Task: estimate the DFT-PBEsol result for lanthanum gallate (Imma, No. 74).
Answer: B_0 179 GPa
When LaGaO3 (Pnma) is measured, the bulk modulus is 165 GPa (second-order Birch-Murnaghan fit to published V-P data).

Task: estimate the DFT-PBEsol result for scheelite-type calcium molybdate (I41/a, No. 88).
Answer: B_0 83 GPa
Experimentally, CaMoO4 (I41/a) has a bulk modulus of 81 GPa (powellite, single crystal, 298 K, adiabatic).